Computed values

FePt4Ni4 [I4/mmm], -0.8% uniaxial strain along [100]
functional: DFT-PBEsol
volume: 12.6 Å³/atom

Mn1 S6 Y2 Zr1 [R3, #146]
functional: PET-OMat-S (machine-learned potential)
volume: 23.0 Å³/atom

HfN [P63/mmc], -2.25% uniaxial strain along [0001]
functional: GW (G₀W₀@PBE)
remark: doubtful
mean Fermi velocity: 7.430 10⁵ m/s

Au3 Bi1 Cu1 In1 [P3m1, #156]
functional: hybrid DFT (HSE06)
density of states within about 0.2 eV of the Fermi level: 0.313 states/eV per atom

C16H22O8 [P-1, #2]
functional: MACE-MPA-0+D3(BJ) (machine-learned potential)
volume: 9.7 Å³/atom
measured: volume 9.77 Å³/atom (293 K, diffraction)

Be1 Cu2 Pb1 Se4 [Aem2, #39]
functional: DFT-PBEsol
formation energy: -0.31 eV/atom

ordered Si0.5Ge0.5O2 [I-4, #82]
functional: GW (G₀W₀@HSE06)
computed band gap: 8.82 eV

Mg5 Pb1 S1 Se5 [R3, #146]
functional: PET-MAD-S 1.6 (machine-learned potential)
bulk modulus: 43 GPa

SnPtS4 [Pma2]
functional: PET-OMat-S (machine-learned potential)
shear modulus (Hill average): 27.06 GPa
Young's modulus (Hill average): 67.08 GPa
highest zone-centre vibration of the computed cell: 339.7 cm⁻¹
energy relative to the Imma order: -3.976 meV/atom
Poisson's ratio (Hill average): 0.239
longitudinal speed of sound in a polycrystal: 3.836 km/s

Mo2 V1 [P2_1/m, #11]
functional: DFT (r2SCAN)
density of states within about 0.2 eV of the Fermi level: 0.598 states/eV per atom

Ag5 Cl4 H1 [I4/mmm, #139]
functional: DFT (r2SCAN)
lowest optical phonon at the zone centre (negative if imaginary): -329.1 cm⁻¹

Ca2LuNi7P3 [I-4m2]
functional: DFT (r2SCAN)
density of states within about 0.4 eV of the Fermi level: 0.467 states/eV per atom
shear modulus (Hill average): 58.09 GPa
Young's modulus (Hill average): 152.0 GPa
elastic constant C11: 205.8 GPa
elastic constant C12: 80.94 GPa
elastic constant C13: 105.6 GPa

Al1 Co1 Mn2 [F-43m, #216]
functional: hybrid DFT (HSE06)
largest spin moment on one atom: 3.738 μB

SmYCo [Immm], -0.5% biaxial strain in the (100) plane
functional: PBEsol+DMFT
largest lasting moment of a d shell in the paramagnet: 0.156 μB
largest instantaneous moment of a d shell: 1.424 μB
mass enhancement of the quasiparticles: 1.139

Al1 In1 S2 Se1 [Cmc2_1, #36], +3% (010) biaxial strain
functional: LMBJ
hole mass (harmonic mean over directions): 1.041 m_e

Al3 Nb1 Ru2 [P4/mmm, #123]
functional: PET-OMat-S (machine-learned potential)
bulk modulus: 172 GPa

Au3AgSn3 [Cm], -1% biaxial strain in the (100) plane
functional: DFT (LDA)
density of states within about 0.2 eV of the Fermi level: 0.379 states/eV per atom

Cd2 S1 Te4 Zn3 [R3m, #160]
functional: hybrid DFT (HSE06)
computed band gap: 1.07 eV

Ag1 La1 Pd4 [F-43m, #216]
functional: PET-OMat-S (machine-learned potential)
lowest optical phonon at the zone centre (negative if imaginary): 23.69 cm⁻¹

Ba2 Se3 Sr2 Te1 [I4/mmm, #139], 8 GPa
functional: DFT (r2SCAN)
remark: doubtful
hole mass (harmonic mean over directions): 0.388 m_e

Br5 Cl1 O6 Os3 [Fmm2, #42], +2% uniaxial deformation along [100]
functional: r²SCAN+rVV10
density of states within about 0.4 eV of the Fermi level: 0.665 states/eV per atom

Al1 Ga1 O8 Ta2 [Cm, #8]
functional: PBE0
computed smallest direct gap: 6.794 eV

RuNiCuAl2 [P3m1], at 3 GPa
functional: TM
computed band gap: 0.00 eV

Ga2 Ge1 In2 Mg1 O8 [Cm, #8]
functional: DFT-PBEsol
mean electron effective mass: 1.04 m_e